According to PBE+D3(BJ), CdSnO2 [P4mm] has a volume of 17.0 A^3/atom.
At the PBE level, AuInSn₃ [Cc] (uniaxial strain ∥ [001]: -1.5%) shows a volume of 26.1 A^3/atom.
According to PBEsol, Ag₂Au₃Pt₄Sn₃ [P3̄m1] (external pressure of 3 GPa) has a volume of 17.1 A^3/atom.
Experimentally, RuS2 (Pa-3) has a volume of 14.72 Å³/atom (diffraction). According to PET-OMat-S+D3(BJ) (machine-learned potential), pyrite-type RuS2 [Pa-3] (started as pyrite) has a volume of 14.6 A^3/atom.
At the r2SCAN level, cubic AlP shows a volume of 20.6 A^3/atom.
At the rigid-ion Morse (force field) level, Ba₂O₆SnTi [Amm2] (uniaxial strain ∥ [001]: +2.4%) (remark: doubtful) shows a volume of 13.6 A^3/atom.
At the PET-OMAD-S (machine-learned potential) level, CPb3 [Pm] shows a volume of 28.9 A^3/atom.
According to r2SCAN, CaCdZn₁₀ [P6/mmm] (uniaxial strain ∥ [112̄0]: +1.2%) has a volume of 16.7 A^3/atom.
At the PBEsol level, WMoN2 [P-6m2] shows a volume of 9.9 A^3/atom.
At the PET-OMat-S (machine-learned potential) level, Al₂NbRu₃ [P3̄m1] shows a volume of 14.4 A^3/atom.
According to PBEsol, AlO₆Y₃ [R3] has a volume of 12.5 A^3/atom.
At the SevenNet-l3i5 (machine-learned potential) level, In3AlSb4 [Pm] (-2% uniaxial strain along [100]) shows a volume of 34.6 A^3/atom.